crystal & space group & case & functional & remark & result & measured \\
\hline
MoS2Se2W & P3m1 & +2.4% [11-20]/[0001] shear strain & PBE & - & calculated band-gap energy 0.62 eV & MoS2Se2W (alloy, P63/mmc): optical gap 1.74 eV (nanostructure, UV-Vis absorbance) \\
Cu7LiO4 & C2/m & - & PBE+D4 & doubtful: it includes the strain energy of another functional's geometry & enthalpy of formation -0.49 eV per atom & - \\
AlB2-type B2Ho & - & -1% (0001) biaxial strain & r2SCAN & - & magnetic moment 1.33 Bohr magnetons per atom & B2Ho (P6/mmm): net moment 3 μB/atom (in a field of 5 T, at 2 K, by magnetisation, on a single crystal) \\
AsK4Li2P & Amm2 & +3% (001) biaxial strain, out-of-plane dimension fixed & optB88-vdW & - & calculated band-gap energy 0.68 eV & - \\
NbSi2Ti & Cmmm & fixed HfTiSi2 cell & PBEsol & - & density of electronic states g(E) within roughly 0.2 eV on either side of the Fermi level 0.634 states/eV per atom & - \\
LaNaO6Zr2 & P4/mmm & - & PBE & - & calculated E_g (direct) 3.354 eV & - \\
TaTe2 & R-3m & +3% uniaxial deformation along [11-20] & PBE+D3(BJ) & - & frequency of the lowest Γ-point optical mode (negative values denote imaginary frequencies) 110.0 cm^-1 & - \\
Co5AuSn2 & Amm2 & - & PET-OMat-S (machine-learned potential) & - & bulk modulus K 139 GPa & - \\